DFT-PBEsol predicts that AlVO4 (space group I41/amd) has an average volume per atom of 11.0 A^3/atom.
DFT-HSE06 gives CSiTiV (space group P-3m1) (uniaxial strain ∥ [0001]: -1.6%) an average volume per atom of 11.7 A^3/atom.
PET-MAD-S 1.6 (machine-learned potential) gives 312 MAX phase C2Hf3Sn an average volume per atom of 15.7 A^3/atom.
PET-MAD-S 1.6+D3(BJ) (machine-learned potential) predicts that MgNa2S4Ti (space group I-42m) has an average volume per atom of 20.1 A^3/atom.
DFT-PBEsol predicts that H6SnTi (space group Fm-3m) has an average volume per atom of 13.1 A^3/atom.
DFT-HSE06 gives CdO (space group Pm-3m) an average volume per atom of 12.1 A^3/atom. As measured, CdO (Fm-3m) has a volume of 12.95 Å³/atom (diffraction).
DFT-PBEsol predicts that LaO4Ta (space group I41/a) (pressurized to 10 GPa) has an average volume per atom of 12.8 A^3/atom. Experimentally, LaO4Ta (Cmc21) at ambient pressure has a volume of 13.63 Å³/atom (diffraction).
SG4 gives Ag7Cu (space group Fm-3m) an average volume per atom of 16.1 A^3/atom.
DFT-HSE06 gives Al5TiZn2 (space group C2/m) (under biaxial strain of -2% in the (010) plane) an average volume per atom of 15.7 A^3/atom.
DFT-HSE06 predicts that Cd4GeO8Si (space group P2/m) (under biaxial strain of +2.4% in the (010) plane) has an average volume per atom of 11.6 A^3/atom.
rev-vdW-DF2 predicts that Se (space group C2221) has an average volume per atom of 28.2 A^3/atom. In the lab, Se (P21/c) shows a volume of 30.13 Å³/atom (diffraction).
DFT-HSE06 gives Ir2SSeSn2 (space group Pc) (under biaxial strain of +1.2% in the (010) plane) an average volume per atom of 19.7 A^3/atom.
r2SCAN+D3(BJ) gives Sb3Se8V (space group R-3m) an average volume per atom of 25.6 A^3/atom.
DFT-r2SCAN gives P4Se8Si (space group F-43m) an average volume per atom of 23.7 A^3/atom.
DFT-PBEsol gives S2SbSnY4 (space group P2/m) an average volume per atom of 24.4 A^3/atom.
optB88-vdW gives CaCu2O3 (space group Pmmn) (uniaxial strain ∥ [100]: -1.5%) an average volume per atom of 12.6 A^3/atom.
EAM (force field) predicts that CoFePt (space group P63/mmc) (pressurized to 3 GPa) has an average volume per atom of 11.7 A^3/atom.
SevenNet-l3i5 (machine-learned potential) gives Ge4Se5Sn (space group C2/m) an average volume per atom of 23.9 A^3/atom.
MACE-MPA-0 (machine-learned potential) gives Al2S3 (space group Imm2) an average volume per atom of 22.5 A^3/atom.
DFT-PBEsol predicts that In7Te10 (space group R32) has an average volume per atom of 35.4 A^3/atom. Experiment gives it a volume of 35.52 Å³/atom (diffraction).
DFT-r2SCAN gives AgCo3Ir (space group R3m) (remark: doubtful) an average volume per atom of 13.1 A^3/atom.
HSE06+D3 predicts that C10H10Fe (space group P21/c) (at 2 GPa) has an average volume per atom of 8.1 A^3/atom.
EAM (force field) predicts that Ni2Cu4Al (space group R3m) (-1.6% biaxial strain in the (0001) plane) has an average volume per atom of 11.8 A^3/atom.
DFT (LDA) gives cubic Cl3CsPb (uniaxial strain ∥ [110]: +2%) an average volume per atom of 33.4 A^3/atom. As measured, unstrained Cl3CsPb (Pm-3m) has a volume of 35.22 Å³/atom (diffraction).